Simulation summary

compound	symmetry	system	method	result	experimental value
trigonal PbCdSe2	P3m1	-	DFT (PBEsol)	lowest optical-branch frequency at the BZ center (negative for an imaginary mode) 13.91 1/cm	-
tetragonal Y3MnO	P4/mbm	-	DFT (r2SCAN)	average volume per atom 21.6 A^3/atom	-
orthorhombic Cu2CdSiS4	Pmn21	under an applied pressure of 5 GPa	hybrid DFT (HSE06)	calculated lowest direct band-gap energy E_dir 2.588 eV; 50th-percentile optical transition energy 7.213 eV	Cu2CdSiS4 (orthorhombic, Pmn21) at ambient pressure: band gap = 2.45 eV
monoclinic C4H6N2S3	P21/c	-	HSE06+D3	average volume per atom 12.7 A^3/atom	volume = 12.83 Å³/atom (295 K, diffraction)
monoclinic LiTaI6	C2/m	-	HSE06+D3	average nearest-neighbor distance at the 6-coordinate Li site 3.027 Å	-
orthorhombic TiTe3Se	Ama2	fixed HfTe3Se cell	optB88-vdW	calculated energy band gap 0.00 eV	-
rhombohedral GeBr3	R-3	-	evGW0@r2SCAN	calculated lowest direct band-gap energy E_dir 5.790 eV	-
CaSnCl6	R-3	on the lattice of CaTiCl6	DFT (LDA)	bulk modulus K 53 GPa	-